First-principles data

formula  space group  system  experimental value  theory  result
Pd₂TiBO₅  #129  no spin  -  DFT-r2SCAN  formation energy -1.7 eV/atom
PdSn₂  #140  -  PdSn2 (I41/acd): volume 21.37 Å³/atom (diffraction)  DFT-r2SCAN  volume 21 Å³/atom
KCuF4  Cmcm  -  -  DFT-r2SCAN  largest atomic moment 1.07 μB; magnetisation 0.00 T; lead of parallel spins over the best other order -287.1 meV per magnetic atom
Li4GeO4  P-1  -  -  DFT-HSE06  calculated band gap 4.9 eV